Within r2SCAN, hexagonal KLiZnH<sub>4</sub> (P6<sub>3</sub>, hexagonal) is found to have a ΔE<sub>hull</sub> of 0.0 meV per atom, a cohesive energy per atom of 2.20 eV/atom and a density of 1.93 g/cm3.
Within r2SCAN, MgHf4GaC2 (P-6m2) is found to have an abs. cross section per particle volume (small sphere in water, 400–700 nm) of 19 μm²/μm³ and an abs. cross section per particle volume (small sphere in water, 700–1350 nm) of 5.9 μm²/μm³.
Within HSE06, orthorhombic CaSnO<sub>3</sub> (Imma, orthorhombic) is found to have a theoretical band gap of 4.0 eV. In the lab, CaSnO3 (Pnma) shows a band gap of 4.6 eV (powder, diffuse reflectance).
triclinic Cr<sub>3</sub>V(PO<sub>4</sub>)<sub>6</sub> (P1, triclinic) was studied in r2SCAN+U, where its O 2p electron count per atom (filled states) equals 4.9 and its barycentre of the filled part of the O 2p band referenced to the valence band edge E<sub>v</sub> equals -3.37 eV.
triclinic C<sub>18</sub>H<sub>16</sub>Cl<sub>2</sub>N<sub>2</sub>O<sub>2</sub> (P-1, triclinic) was studied in r2SCAN+rVV10, where its energy offset between the first and second valence bands equals 0.06 eV.
C2H10F4MoN2O2 (P-1) was studied in r2SCAN+U+rVV10, where its ΔE<sub>f</sub> equals -1.1 eV/atom.
tetragonal ScV<sub>3</sub>Ru<sub>4</sub> (P4/mmm, tetragonal) was studied in r2SCAN (remark: metallic, and in good metals electrons carry most of the heat), where its B/G equals 2.41, its compressional wave velocity equals 6.10 km s⁻¹, its transverse elastic wave velocity v<sub>t</sub> equals 3.15 km s⁻¹, its average elastic wave velocity v<sub>m</sub> equals 3.53 km s⁻¹, its Debye temperature equals 435 K and its theoretical minimum κ<sub>L</sub> equals 1.2 W/m-K.
zircon-type TbVO<sub>4</sub> was studied in r2SCAN, where its average Bader volume of Tb equals 13.3 Å^3, its average Bader volume of V equals 7.4 Å^3 and its average Bader volume of O equals 15.0 Å^3.